First-principles data

Formula  Symmetry  measured  Theory  Compression modulus [GPa]
Hf₁₂O₂₃  #1  -  r²SCAN  212
ordered Hf₀.₂Ti₀.₈N  #87  -  r²SCAN  285
Ba3Pt2TiO9  P63/mmc  -  r²SCAN  143
Ti2Nb2C3As  P63/mmc  -  GGA-PBEsol  237
Ba18NiHf8O36  I4/mmm  -  r2SCAN+U  117
NbGaGe  #63  -  r²SCAN  145
CsNi₁₂Ge₄Te₈  #187  -  r2SCAN+rVV10  30
ZnTaAsO₆  #149  -  r²SCAN  153
LuPaO₄  #141  -  r²SCAN  217
GaTe  #164  GaTe (C2/m): bulk modulus = 36.1 GPa (high-pressure diffraction)  r2SCAN+rVV10  26
BaHf₂N₃  #63  -  r²SCAN  128
calcite-type FeBO₃  #167  bulk modulus = 223.5 GPa (trigonal, 298 K, adiabatic, Hill average from measured single-crystal stiffnesses, Brillouin scattering)  r²SCAN  193
NaW3S7  P1  -  r2SCAN+rVV10  30
MgRe₂Al  #99  -  GGA-PBEsol  153
KMnO(PO₄)  #33  -  r2SCAN+U  100
YMn₃O₅  #194  -  r²SCAN  146
NaMg3InTe5  P213  -  GGA-PBEsol  24
HgSiS3  Pnma  -  r²SCAN  17
Ga3AlO6  Cm  -  r²SCAN  188
AuTi4N3  P63/mmc  -  r²SCAN  230
CdInBr₃  #62  -  r2SCAN+rVV10  22
LiZr3Pd2N  P4/mmm  -  r²SCAN  136
YAgOTe  #129  -  r²SCAN  77
Ho₂Hf₂O₇  #227  -  r²SCAN  187
CsHfSbTe  #160  -  r2SCAN+rVV10  37
Bi₂ThO₄I₂  #139  -  r2SCAN+rVV10  49
KMnZnAs2  I-4m2  -  r²SCAN  32
CaYCuAs₂  #186  -  r²SCAN  73
Co₁₅IrPt₅₆  #8  -  r²SCAN  248
WCoIr₂  #63  -  r²SCAN  317
Li₃Cu₄O₈  #2  -  r²SCAN  60
rock-salt RbF  -  bulk modulus = 27.7 GPa (295 K, average of room-temperature measurements in Landolt-Börnstein)  r2SCAN+rVV10  33